formula	space group	case	functional	remark	result	measured
Bi3Sb5	Cm	Cm ordering, 42% unlike pairs	GGA-PBE	-	V/N 34 Å³/atom	-
In4NPAs2	R3m	uniaxial strain ∥ [0001]: -3%	MACE-MPA-0 (machine-learned potential)	-	E_strain 6.860 meV per atom; stress along the uniaxial loading direction (positive for tension) -2.884 GPa	-
Nb2C	P-3m1	uniaxial [11-20] strain of +1.5%, laterally clamped	GGA-PBEsol	-	calculated E_gap 0.0 eV	unstrained NbC0.5 (alloy, orthorhombic): band gap 0 eV (a metal, no gap)
ordered In0.25Ga0.75Te0.375Se0.625	P3m1	at 1 gigapascals	DFT-LDA	doubtful: the gap is so narrow that the bands may be inverted	reciprocal of the direction-averaged inverse hole effective mass 0.096 m₀	-
SiC	Cm	-	GFN1-xTB (tight binding)	-	electronic density of states near the Fermi level (within about 0.2 eV) 0.202 states/eV per atom	-
MgZnO2	C2/m	+1.5% biaxial strain in the (001) plane	GGA-PBEsol	-	unit-cell edge length a 10.10 Å; lattice parameter b 3.047 Å; lattice constant c 5.135 Å; density 5.205 g/cm³; mean NN distance 2.091 Å; minimum first-shell coordination distance d_min of Mg 2.080 Å	-
InB2N3	P63/mmc	-	rev-vdW-DF2	-	formation energy from the elements 0.3 eV/atom	-
ordered W0.875Mo0.125	P-4m2	-	r²SCAN	-	unit-cell edge length a 5.063 Å; lattice constant c 5.044 Å; density 17.76 g/cm³; mean NN distance 2.601 Å; minimum first-shell coordination distance d_min of W 2.522 Å; longest W bond length in the first coordination shell 3.100 Å	-
Ti3Ta3Al2C4	P-3m1	-	SevenNet-l3i5 (machine-learned potential)	-	V/N 13 Å³/atom	-
CaMn2SbBi	P3m1	uniaxial strain ∥ [11-20]: +1.6%	DFT-LDA	-	net spin moment 0.0 Bohr magnetons per atom	-
Sc2YLaO6	I-42m	-	MACE-MPA-0 (machine-learned potential)	without LO-TO splitting	highest phonon wavenumber at q = 0 (without LO–TO splitting) 746 cm^-1	-
ordered W0.5Mo0.5N	Pmm2	uniaxial strain ∥ [010]: +0.75%	r²SCAN	-	longest W bond length in the first coordination shell 2.199 Å; average Poisson strain -0.198 %	-
Eu2AlSi	C2/c	-	PBE+U	-	unit-cell edge length a 12.80 Å; lattice parameter b 6.497 Å; lattice constant c 12.02 Å; conventional-cell β 118.1 degrees	-
CrIn2F4	I4/mmm	-	HSE	-	calculated E_gap 0.0 eV	-
TaTi2C2Si	P-6m2	-0.8% uniaxial strain along [11-20]	LAK	-	electronic density of states near the Fermi level (within about 0.4 eV) 0.350 states/eV per atom	-
Hg6VMg	P-6m2	-	GGA-PBEsol	-	calculated E_gap 0.0 eV	-
ordered In0.75Ga0.25Te0.25Se0.75	P3m1	(0001) plane strained biaxially by -1.2%	HSE06@PBE	-	calculated E_gap 1.1 eV	-
ordered PbSe0.5Te0.5	P4mm	uniaxial strain ∥ [001]: +0.5%	MACE-MPA-0 (machine-learned potential)	-	lowest Γ-point phonon frequency excluding acoustic modes (imaginary reported as negative) -39.98 cm^-1	-
ordered BaZr0.5Ti0.5O3	Fm-3m	-	GGA-PBE	-	effective mass of electrons 0.61 m₀	-
AlPdLi2	F-43m	-	SevenNet-l3i5 (machine-learned potential)	-	V/N 14 Å³/atom	volume 13.72 Å³/atom (diffraction)
AlRu2Ta	P4/mmm	sheared by +3.6% between the [100] and [001] axes	GGA-PBE	-	electronic density of states near the Fermi level (within about 0.2 eV) 0.245 states/eV per atom; average Fermi velocity 4.433 10⁵ m/s; E_strain 6.516 meV per atom; σ_shear 3.888 GPa	-
MoZrN2	P-3m1	at 7.5 gigapascals	r²SCAN	-	electronic density of states near the Fermi level (within about 0.2 eV) 0.297 states/eV per atom	-
Hg2Na2CS	P-6m2	-	MACE-MPA-0 (machine-learned potential)	doubtful: it relaxed to a cell whose proportions differ from the given one's by over 8%	lowest Γ-point phonon frequency excluding acoustic modes (imaginary reported as negative) -71.73 cm^-1	-
Co2NBr	P3m1	-	MS2	-	electronic density of states near the Fermi level (within about 0.2 eV) 0.993 states/eV per atom; average Fermi velocity 1.822 10⁵ m/s; spin polarisation of the electronic states near the Fermi level -27.93 %; largest single-site spin moment (m_max) 2.217 μB	-
Ge2ZrSnO6	Fm-3m	-	mBJ	-	calculated E_gap 2.6 eV	-
SnZnCu2S4	I-4	(001) plane strained biaxially by +1.6%	GGA-PBEsol	-	V/N 20 Å³/atom	unstrained SnZnCu2S4 (I-4): volume 20.02 Å³/atom (293 K, diffraction)
beta-MgCl2	-	-	HSE	-	calculated minimum vertical band gap 6.887 eV	MgCl2 (R-3m): band gap 9.2 eV
Co	Fm-3m	-	GGA-PBE	-	electronic density of states near the Fermi level (within about 0.2 eV) 1.189 states/eV per atom; average Fermi velocity 3.695 10⁵ m/s; spin polarisation of the electronic states near the Fermi level -74.44 %; Hill-averaged shear modulus G_H 101.1 GPa; Young's modulus (Voigt–Reuss–Hill average) 261.4 GPa; stiffness matrix element C11 291.3 GPa	Young's modulus 199.7 GPa (β (fcc), 298 K), C11 225 GPa (298 K); Co (P63/mmc): shear modulus 76.5 GPa
AlB3As4	Pmm2	at 1.5 GPa	r2SCAN+D3(BJ)	-	V/N 19 Å³/atom	-
Nd2Fe15Ga2	R-3m	-	GGA-PBE	-	V/N 14 Å³/atom	-
GeBiGaS4	I-4m2	-	GGA-PBE	-	formation energy from the elements -0.2 eV/atom	-
Cu2Au2NaP4	P-3m1	-	DFT-LDA	-	formation energy from the elements 0.0 eV/atom	-